Calculated properties

| Formula | Symmetry | System | Functional | Remark | Result | expt. |
|---|---|---|---|---|---|---|
| reidite (zirconium orthosilicate) | I41/a | +2% biaxial strain in the (100) plane | PET-OMAD-S (machine-learned potential) | - | volume 10.0 Å^3/atom | unstrained ZrSiO4 (I41/a): volume 10.09 Å³/atom (diffraction) |
| Li2TaNbO6 | R3 | +3% shear strain between [1-100] and [11-20] | PBEsol | - | calculated E_g (direct) 3.448 eV | - |
| VNbAs2Cl2 | P2/m | +3% biaxial strain in the (010) plane | HSEsol | - | magnetic moment per atom 0.00 μB/atom | - |
| NiCuSbAs | P3m1 | - | PET-OMat-S (machine-learned potential) | without LO-TO splitting | top zone-centre optical mode 244 1/cm | - |